Computed values

* GaMg₂Pd₄Sn [R3̄m]: r²SCAN volume per atom 15.8 Å^3/atom
* K₄O₈ScTl₃ [R3̄m]: r²SCAN volume per atom 15.2 Å^3/atom
* Tl2P2S6 [Immm]: r²SCAN volume per atom 25.6 Å^3/atom; vs measured: volume = 24.65 Å³/atom (diffraction)
* ZrCu2Ag [Fm-3m]: r²SCAN volume per atom 15.4 Å^3/atom
* Rh₂Ta₃V₃ [R32]: r²SCAN volume per atom 15.2 Å^3/atom
* C₉H₁₁N₃O₃S₂ [P1̄]: r2SCAN+rVV10 volume per atom 9.6 Å^3/atom
* Cr2Rh3Ir3 [P-6m2]: r²SCAN volume per atom 13.6 Å^3/atom
* BiO₇Ru₂Y [Imma]: r²SCAN volume per atom 12.2 Å^3/atom
* Ag₂CaSi₂ [P4/nmm]: r²SCAN volume per atom 19.3 Å^3/atom
* GeMn₃Rh₄ [I4/mmm]: r²SCAN volume per atom 13.8 Å^3/atom
* CaMgSi [Pnma]: r²SCAN volume per atom 22.8 Å^3/atom; vs measured: volume = 22.68 Å³/atom (100 K, diffraction)
* Bi₄O₇Pd [C2/m]: r²SCAN volume per atom 14.7 Å^3/atom